Calculated properties

[DFT-PBEsol] Cu3HfS4 (No. 121) (remark: without LO-TO splitting): highest-frequency Γ mode without LO–TO splitting = 356 cm^-1
[optPBE-vdW] SbSe (No. 164) (remark: without LO-TO splitting): highest-frequency Γ mode without LO–TO splitting = 191 cm^-1
[N12] SnCoSi (No. 216) (remark: without LO-TO splitting): highest-frequency Γ mode without LO–TO splitting = 252 cm^-1
[DFT-PBEsol] CdInGaSe2Te2 (C2), -1.2% uniaxial strain along [001] (remark: without LO-TO splitting): highest-frequency Γ mode without LO–TO splitting = 235 cm^-1
[DFT (LDA)] YTeBr (Pmmn), +1% biaxial strain in the (001) plane (remark: without LO-TO splitting): highest-frequency Γ mode without LO–TO splitting = 201 cm^-1
[PET-OMat-S (machine-learned potential)] Al5Ag (No. 10) (remark: without LO-TO splitting): highest-frequency Γ mode without LO–TO splitting = 301 cm^-1
[DFT-PBEsol] Al3GaN2As2 (No. 8) (remark: without LO-TO splitting): highest-frequency Γ mode without LO–TO splitting = 545 cm^-1
[MACE-MPA-0 (machine-learned potential)] Ir2CuZn (P4mm), +1.5% uniaxial strain along [100], other dimensions held (remark: without LO-TO splitting): highest-frequency Γ mode without LO–TO splitting = 189 cm^-1
[PBEsol+D3(BJ)] In2CdTe4 (No. 87) (remark: without LO-TO splitting): highest-frequency Γ mode without LO–TO splitting = 202 cm^-1 [expt.: In2CdTe4 (I-42m): highest zone-centre phonon = 169 cm⁻¹ (infrared reflectivity)]
[r²SCAN+D3(BJ)] SnHfS2Se2 (No. 8) (remark: without LO-TO splitting): highest-frequency Γ mode without LO–TO splitting = 318 cm^-1
[DFT-PBEsol] Ti6Cd2Cu (Fmmm), +2.25% uniaxial strain along [010], other dimensions held (remark: without LO-TO splitting): highest-frequency Γ mode without LO–TO splitting = 271 cm^-1
[PET-MAD-S 1.6 (machine-learned potential)] Cs4Mg2Pb2As3P (Fmm2) (remark: without LO-TO splitting): highest-frequency Γ mode without LO–TO splitting = 231 cm^-1
[DFT-PBEsol] CuPt2Ta (No. 47) (remark: without LO-TO splitting): highest-frequency Γ mode without LO–TO splitting = 194 cm^-1
[hybrid DFT (HSE06)] Zn2Cd3MgSe6 (No. 156), +2.4% biaxial strain in the (11-20) plane (remark: without LO-TO splitting): highest-frequency Γ mode without LO–TO splitting = 297 cm^-1
[DFT-PBEsol] TiIn2ZnO6 (No. 146), -1.5% uniaxial strain along [0001] (remark: without LO-TO splitting): highest-frequency Γ mode without LO–TO splitting = 664 cm^-1
[hybrid DFT (HSE06)] PbScIO6 (No. 149) (remark: without LO-TO splitting): highest-frequency Γ mode without LO–TO splitting = 718 cm^-1
[GFN1-xTB (tight binding)] MoWSe4 (No. 160) (remark: doubtful: it relaxed to a cell whose proportions differ from the given one's by over 8%; without LO-TO splitting): highest-frequency Γ mode without LO–TO splitting = 303 cm^-1
[DFT (r2SCAN)] SnHgAg2S2Se2 (No. 42), +1.2% biaxial strain in the (001) plane (remark: without LO-TO splitting): highest-frequency Γ mode without LO–TO splitting = 311 cm^-1
[DFT (LDA)] MgO4 (No. 10) (remark: without LO-TO splitting): highest-frequency Γ mode without LO–TO splitting = 1539 cm^-1
[DFT (r2SCAN)] ZnBaTe2O7 (No. 40), -3% biaxial strain in the (001) plane (remark: without LO-TO splitting): highest-frequency Γ mode without LO–TO splitting = 819 cm^-1
[DFT-PBEsol] wurtzite CdSe (P63mc), -1% biaxial strain in the (10-10) plane (remark: without LO-TO splitting): highest-frequency Γ mode without LO–TO splitting = 188 cm^-1
[DFT-PBEsol] Zn4PbTe3Se2 (No. 12) (remark: without LO-TO splitting): highest-frequency Γ mode without LO–TO splitting = 167 cm^-1
[DFT (r2SCAN)] Ba4N2HBr (No. 166), +0.75% biaxial strain in the (0001) plane (remark: without LO-TO splitting): highest-frequency Γ mode without LO–TO splitting = 719 cm^-1
[DFT-PBEsol] PbBaCl4 (No. 123) (remark: without LO-TO splitting): highest-frequency Γ mode without LO–TO splitting = 201 cm^-1
[PET-OMAD-S (machine-learned potential)] Be4SeTe3 (No. 115), at 2 GPa (remark: without LO-TO splitting): highest-frequency Γ mode without LO–TO splitting = 575 cm^-1
[PET-OMat-S (machine-learned potential)] MoTi5Sb2 (No. 115) (remark: without LO-TO splitting): highest-frequency Γ mode without LO–TO splitting = 308 cm^-1
[DFT-PBEsol] Pb2Sn2HgTe5 (Cm) (remark: without LO-TO splitting): highest-frequency Γ mode without LO–TO splitting = 150 cm^-1
[DFT-PBEsol] Sn4CaSe3S2 (No. 8) (remark: without LO-TO splitting): highest-frequency Γ mode without LO–TO splitting = 212 cm^-1
[DFT-PBEsol] In2Rh (No. 123) (remark: without LO-TO splitting): highest-frequency Γ mode without LO–TO splitting = 216 cm^-1
[DFT-PBEsol] B7PSb6 (No. 119) (remark: without LO-TO splitting): highest-frequency Γ mode without LO–TO splitting = 650 cm^-1
[DFT (r2SCAN)] InGeTe2 (No. 166), -1.5% biaxial strain in the (0001) plane (remark: without LO-TO splitting): highest-frequency Γ mode without LO–TO splitting = 149 cm^-1
[DFT-PBEsol] BiTaO4 (Cmc21) (remark: without LO-TO splitting): highest-frequency Γ mode without LO–TO splitting = 892 cm^-1